According to DFT (r2SCAN), SnZn₄GeO₈ [F-43m, No. 216] has an energy of formation of -1.65 eV per atom.

At the PBEsol+D3 level, CsRb3TeHI [Imm2] (+1.5% shear strain between [100] and [010]) shows a theoretical smallest direct gap of 2.165 eV.

At the PBEsol+SOC level, Li₃As (lithium arsenide) [Pm-3n, No. 223] shows a theoretical smallest direct gap of 0.793 eV.

At the DFT (LDA) level, SiSe [P-1] shows a volume of 24.8 Å³ per atom.

At the HISS level, MgCaTe2 [P4/mmm] shows a volume of 29.5 Å³ per atom.

At the WC level, MgGeAs₂O₈ [C2/m, No. 12] shows a theoretical smallest direct gap of 1.931 eV.

According to HSE06+D3, fluorite-type SrCl₂ (uniaxial [110] strain of -1.6%) has a volume of 28.1 Å³ per atom. Experiment gives unstrained SrCl2 (Fm-3m) a volume of 28.30 Å³/atom (diffraction).

At the DFT-PBEsol level, Ag₅AuIn₂ intermetallic [I4/mmm, No. 139] shows a lowest optical phonon at the zone centre (negative if imaginary) of 57.75 cm⁻¹, a resistivity from phonons at 300 K (in the basal plane) of 6.238 μΩ cm, a resistivity from phonons at 300 K (along c) of 6.144 μΩ cm, an electron-phonon coupling constant λ of 0.338 and an electrons' mean free path at 300 K of 15.90 nm.

According to DFT (LDA), BaLa [P-3m1] has a density of states within about 0.2 eV of the Fermi level of 1.751 states/eV per atom.

According to DFT (r2SCAN), Cd₂Pb₄S₃Se₃ [C2/m, No. 12] has a hole mass (harmonic mean over directions) of 0.223 m_e.

At the RPA@r²SCAN level, MgTa₂O₆ (magnesium tantalum oxide) [C2/m, No. 12] shows an energy of formation of -3.00 eV per atom.

At the r²SCAN-L level, VMoIr6 [Fm-3m] shows a density of states within about 0.4 eV of the Fermi level of 0.784 states/eV per atom.

According to DFT (r2SCAN), Mg₂LiAlSe₄ (magnesium lithium aluminum selenide) [Cm, No. 8] (remark: doubtful) has a hole mass (harmonic mean over directions) of 1.107 m_e.

According to AFQMC, CsKBr2 [Fm-3m] has a cohesive energy of 3.084 eV/atom.

At the PET-OMAD-S (machine-learned potential) level, BaPd2Ag4 [I4/mmm] shows a bulk modulus of 93 GPa.

According to optB86b-vdW, Hf3TiN3 [R3m] has a density of states within about 0.2 eV of the Fermi level of 0.682 states/eV per atom.

At the SevenNet-0 (machine-learned potential) level, CdHfN2 [P3m1] shows a shear modulus (Hill average) of 48.44 GPa, a Young's modulus (Hill average) of 130.8 GPa, an elastic constant C11 of 250.9 GPa, an elastic constant C12 of 117.3 GPa, an elastic constant C13 of 85.28 GPa and an elastic constant C33 of 238.8 GPa.

According to AM05+U, LiIr₂ intermetallic [Fd-3m, No. 227] has a density of states within about 0.2 eV of the Fermi level of 1.661 states/eV per atom, an elastic constant C11 of 179.1 GPa, an elastic constant C12 of 192.5 GPa and an elastic constant C44 of 71.26 GPa.

According to r²SCAN+SOC, ScCaSeS [R3m, No. 160] has a volume of 21.3 Å³ per atom.

According to DFT-PBEsol, AgAu5Cd2 [I4/mmm] (on the lattice of AgAu5In2) has a lowest optical phonon at the zone centre (negative if imaginary) of 33.91 cm⁻¹.

According to PBEsol+SOC, ScRuCo₂C (scandium ruthenium cobalt carbide) [P4/mmm, No. 123] ((001) in-plane biaxial strain of +1%) has a density of states within about 0.2 eV of the Fermi level of 0.431 states/eV per atom, a largest spin moment on one atom of 0.550 μB and a largest orbital moment on one atom, in size of 0.007 μB.

According to SCAN, AlAgSiSe₄ [I-4, No. 82] has a mean electron mass of 0.23 electron masses.

According to rVV10, SeOF2 [P1] (at 3 GPa) has a volume of 14.3 Å³ per atom. Measurements on SeOF2 (Pca21) at ambient pressure find a volume of 16.44 Å³/atom (diffraction).

At the DFT (r2SCAN) level, Ba₂YZrO₆ (barium yttrium zirconium oxide) [C2/m, No. 12] ((001) in-plane biaxial strain of -1.2%) shows a lowest optical phonon at the zone centre (negative if imaginary) of 56.21 cm⁻¹.